DFT results

crystal & symmetry & method & result & experiment \\
\hline
Pt₂IrO₆ & C2/m & r²SCAN+rVV10 & maximum spin moment within an atomic sphere 0.38 Bohr magnetons & - \\
CaFe2Al2C & P4/mmm & r²SCAN & maximum spin moment within an atomic sphere 1.83 Bohr magnetons; E(best non-AM order) − E(best AM order) -92 meV per magnetic atom & - \\
V6InSb & Pm-3 & r²SCAN & maximum spin moment within an atomic sphere 1.50 Bohr magnetons & - \\
NaNiH₃ & Pm3̄m & r²SCAN & maximum spin moment within an atomic sphere 0.84 Bohr magnetons & - \\
CeAuBi₂ & P4/nmm & r²SCAN+rVV10 & maximum spin moment within an atomic sphere 0.99 Bohr magnetons & ordered moment 2.3 μB (tetragonal P4/nmm, single crystal, for Ce, 2.8 K, neutron diffraction) \\
Sr₃MnSi₂O₈ & P3̄m1 & r²SCAN+U & maximum spin moment within an atomic sphere 4.24 Bohr magnetons & - \\
Hf₃Fe₄Al & P4/mmm & r²SCAN & maximum spin moment within an atomic sphere 2.02 Bohr magnetons & - \\
Cu₂ZnIrO₆ & P1 & r²SCAN+U & maximum spin moment within an atomic sphere 0.92 Bohr magnetons & - \\